DFT results

Task: estimate the AM05 result for CaZn7O8 [P3m1] (+2.25% equibiaxial strain in (10-10)).
Answer: calculated band gap E_g 1.01 eV

Q: What does r2SCAN meta-GGA give for TaWN2 [Cmc21]?
A: The calculated band gap E_g is 0.00 eV.

Task: estimate the SCAN+rVV10 result for PbSn4S5 [R-3m].
Answer: ΔE_f -0.46 eV atom⁻¹

Task: estimate the HSE06 hybrid DFT result for NaBeAs [P-6m2].
Answer: calculated band gap E_g 1.08 eV

Q: What does rVV10 give for TaVCSe2 [P3m1]?
A: The single-crystal elastic constant C33 is 73.03 GPa, the single-crystal elastic constant C44 is 17.98 GPa and the Voigt-Reuss-Hill Poisson ratio ν_VRH is 0.238.

Task: estimate the PET-OMAD-S (machine-learned potential) result for Pt2CuAg5 [I4/mmm].
Answer: modulus of rigidity (Hill average) 45.39 GPa, Young's modulus E in the Hill approximation 123.8 GPa, highest zone-center phonon frequency of the computed cell 210.1 cm^-1, mixing enthalpy with respect to Pm-3m PtCu3 and Pm-3m PtAg3 39.15 meV atom⁻¹, Voigt-Reuss-Hill Poisson ratio ν_VRH 0.364 and longitudinal sound velocity v_l (polycrystalline) 4.002 km/s

Q: What does DFT (PBEsol) give for MgVRu2 [P4/mmm] (remark: without LO-TO splitting)?
A: The highest optical phonon frequency at Γ is 332 cm^-1.

Task: estimate the r2SCAN-L result for ordered Hf2In0.5Ga0.5C [P-6m2].
Answer: ΔE_f -0.81 eV atom⁻¹

Task: estimate the r2SCAN+D3(BJ) result for InGaO3 [Cmc21] ([100] axis strained uniaxially by +1.5%).
Answer: unit cell dimension a 3.308 Å, unit cell dimension b 14.53 Å, unit-cell edge length c 5.119 Å, density ρ 6.278 g cm⁻³, average distance from each atom to its closest neighbor 1.913 Å and minimum first-shell coordination distance d_min of Ga 1.809 Å

Q: What does r2SCAN+SOC give for Pd2Au2Sn [I4/mmm]?
A: The ΔE_f is -0.26 eV atom⁻¹.

Q: What does r2SCAN+rVV10 give for BaNi [P63/mmc] (remark: doubtful)?
A: The mean carrier speed at the Fermi energy is 2.520 10⁵ m/s.

Q: What does HSE06 hybrid DFT give for MgHf3N4 [Pm-3m] (under +1.2% shear between [001] and [110])?
A: The calculated band gap E_g is 0.00 eV.

Task: estimate the MACE-MPA-0 (machine-learned potential) result for La4SnPb3O4 [I4mm] (remark: without LO-TO splitting).
Answer: highest optical phonon frequency at Γ 455 cm^-1

Task: estimate the optB88-vdW result for MgLaGa2 [P4/mmm].
Answer: lowest ω_opt(Γ) (< 0 if imaginary) 20.64 cm^-1

Task: estimate the r2SCAN0 result for Sr2AuBi [Fm-3m] (same cell size and shape as Sr2AuSb).
Answer: calculated band gap E_g 1.33 eV

Q: What does r2SCAN meta-GGA give for HfZr3C4 [Pm-3m]?
A: The mean atomic volume is 12.9 Å³ per atom.

Measurements on Pd2Si (P-62m) find a = 6.5 Å (Fe2P type) and a density of 9.59 g/cm³.
Task: estimate the r2SCAN meta-GGA result for Pd2Si [P-62m].
Answer: unit cell dimension a 6.475 Å, unit-cell edge length c 3.496 Å, density ρ 9.455 g cm⁻³ and average distance from each atom to its closest neighbor 2.461 Å

Q: What does DFT (PBEsol) give for BaPdSbO6 [P312] (remark: without LO-TO splitting)?
A: The highest optical phonon frequency at Γ is 620 cm^-1.

Task: estimate the TM result for Ag2GaBSSe3 [P1] (remark: doubtful: the cell isn't fully relaxed).
Answer: ΔE_f -0.25 eV atom⁻¹

Q: What does AM05 give for TaNbC [Cm]?
A: The D(E) averaged from about 0.4 eV below to about 0.4 eV above E_F is 0.438 states/eV per atom.

Q: What does DFT (PBEsol) give for ordered GeS0.25Se0.25Te0.5 [R3m] (external pressure of 1.5 GPa)?
A: The calculated band gap E_g is 0.27 eV.

Q: What does PET-OMat-S (machine-learned potential) give for InGa5Sb6 [P3m1] (biaxially strained by -3% in the (10-10) plane, cell otherwise fixed)?
A: The E_strain is 19.20 meV atom⁻¹ and the mean biaxial stress (tension positive) is -3.531 GPa.

Task: estimate the MACE-MPA-0+D3(BJ) (machine-learned potential) result for Sn2Pb4SiO8 [I-4m2].
Answer: mean atomic volume 19.6 Å³ per atom

Q: What does DFT-LDA give for Cr3Si-type Ti3Pt (external pressure of 1.5 GPa)?
A: The D(E) averaged from about 0.2 eV below to about 0.2 eV above E_F is 1.172 states/eV per atom.

Q: What does DFT (PBEsol) give for Rb6H4IBr [C2/m] (same cell size and shape as Cs6H4IBr)?
A: The static dielectric constant κ is 13.5.

Q: What does DFT (PBEsol) give for MgPb2SnS4 [C2/m] (external pressure of 3 GPa)?
A: The lowest ω_opt(Γ) (< 0 if imaginary) is 55.44 cm^-1.

Task: estimate the GFN1-xTB (tight binding) result for SnGeSi4 [P3m1] ([0001] axis strained uniaxially by +1.6%).
Answer: mean atomic volume 24.0 Å³ per atom

Q: What does HSEsol+SOC give for chalcopyrite AuInS2 (same cell size and shape as AgInS2) (remark: doubtful: the gap is so narrow that the bands may be crossed or inverted)?
A: The calculated band gap E_g is 0.12 eV.

Q: What does rMS-RPBEl give for SrGaAlS4 [P4/nbm]?
A: The ΔE_f is -1.30 eV atom⁻¹.

Q: What does HSE06 hybrid DFT give for W3Ru [Immm] (same cell size and shape as V3Ru)?
A: The D(E) averaged from about 0.2 eV below to about 0.2 eV above E_F is 0.515 states/eV per atom and the mean carrier speed at the Fermi energy is 6.640 10⁵ m/s.

In the lab, unstrained ScVO4 (I41/amd) shows an optical gap of 3.49 eV (77 K, lowest band of the luminescence excitation spectrum).
Task: estimate the DD-RSH-CAM result for scheelite-type ScVO4 [I41/a] (-2% equibiaxial strain in (110)).
Answer: calculated smallest valence-to-conduction band gap at the same k-point 4.750 eV

Task: estimate the DFT (PBEsol) result for Mg4AuAg2 [R-3m] (remark: without LO-TO splitting).
Answer: highest optical phonon frequency at Γ 267 cm^-1